DFT results

At the PET-OMat-S (machine-learned potential) level, Pd₅Sn₇ (space group I4mm) (-3% axial strain in the [100] direction) shows an average volume per atom of 21.5 Å³/atom.

At the r2SCAN+D3(BJ) level, CuCl3 (space group C2/m) (-1.2% uniaxial strain along [001]) shows an average volume per atom of 21.5 Å³/atom.

According to r2SCAN meta-GGA, PbSi₄GeC₄ (space group Cm) has an average volume per atom of 13.5 Å³/atom.

At the r2SCAN meta-GGA level, ordered In₀.₅Al₀.₅Sb (space group P3m1) shows an average volume per atom of 32.2 Å³/atom.

According to MACE-MPA-0 (machine-learned potential), Sc₃Sb₂S (space group P-3m1) has an average volume per atom of 22.8 Å³/atom.

At the GGA-PBEsol level, MnIrCo₄ (space group F-43m) shows an average volume per atom of 11.7 Å³/atom.

At the r2SCAN+D3(BJ) level, Ca4BiTe2Br (space group I4/mmm) shows an average volume per atom of 31.6 Å³/atom.

At the GGA-PBEsol level, Ca2TiPbO6 (space group Fm-3m) shows an average volume per atom of 12.9 Å³/atom.

At the r2SCAN+D3(BJ)-ATM level, CrVO4-type indium vanadate shows an average volume per atom of 13.4 Å³/atom. As measured, it has a volume of 13.53 Å³/atom (diffraction).

According to revTPSS, PdSn₂ (space group Fm-3m) (+1.5% axial strain in the [001] direction) has an average volume per atom of 22.4 Å³/atom. Measurements on unstrained PdSn2 (I41/acd) find a volume of 21.37 Å³/atom (diffraction).

At the vdW-DF3-opt1 level, BiSb₃Se₄Te₂ (space group Pm) shows an average volume per atom of 28.8 Å³/atom.

At the PET-MAD-S 1.6 (machine-learned potential) level, AlB₃As₄ (space group R3m) shows an average volume per atom of 15.8 Å³/atom.